Computed values

r2SCAN meta-GGA predicts that Cl6CuInTi (P312, #149) (under biaxial strain of -1.5% in the (0001) plane) has a mean atomic volume of 26.2 Å^3/atom.

PET-MAD-S 1.6 (machine-learned potential) gives MgSn2P2 (R-3m) a mean atomic volume of 22.6 Å^3/atom.

rVV10 predicts that C18H16N4O2 (P-1) has a mean atomic volume of 8.9 Å^3/atom. Measurements on it find a volume of 9.43 Å³/atom (293 K, diffraction).

r2SCAN+SOC gives CaGa2Rh3 (P6/mmm, #191) a mean atomic volume of 17.1 Å^3/atom.

HSE06 hybrid DFT predicts that Ca2GeS4 (P21/m) has a mean atomic volume of 23.1 Å^3/atom.

r2SCAN meta-GGA predicts that NiSi2V5 (P-4m2, #115) has a mean atomic volume of 12.4 Å^3/atom.

PET-MAD-S 1.6 (machine-learned potential) predicts that F6Fr2Pd (Fm-3m, #225) has a mean atomic volume of 20.3 Å^3/atom.

PBE+U gives AgF4KMn (P4/mmm, #123) a mean atomic volume of 16.4 Å^3/atom.

r2SCAN meta-GGA gives Hf4Fe4Co2Rh2AlIn3 (Fmm2) a mean atomic volume of 14.9 Å^3/atom.

r2SCAN meta-GGA predicts that CdPb3Zr5 (P6_3/mcm, #193) (under biaxial strain of -0.5% in the (0001) plane) has a mean atomic volume of 22.6 Å^3/atom.

DFT-LDA predicts that Ge5S7Sn2 (R-3m, #166) has a mean atomic volume of 20.2 Å^3/atom.

CHGNet 0.3.0 (machine-learned potential) gives CdGd3O (R-3m, #166) (-3% strain applied along the [0001] axis) a mean atomic volume of 23.6 Å^3/atom.

PET-MAD-S 1.6 (machine-learned potential) gives SSn (P2_1/m, #11) (under biaxial strain of -1.5% in the (010) plane) a mean atomic volume of 24.6 Å^3/atom. Experiment gives unstrained SSn (Pnma) a volume of 24.19 Å³/atom (diffraction).

DFT-LDA predicts that hexagonal Si2W (P6_222, #180) (-1% strain applied along the [0001] axis) has a mean atomic volume of 13.0 Å^3/atom. Experimentally, unstrained Si2W (I4/mmm) has a volume of 13.48 Å³/atom (diffraction).

r2SCAN-L predicts that MnWP2 (P63/mmc) (remark: doubtful) has a mean atomic volume of 13.8 Å^3/atom.

r2SCAN meta-GGA predicts that TaNb2Cr2N5 (Imm2) (at 15 GPa) has a mean atomic volume of 9.6 Å^3/atom.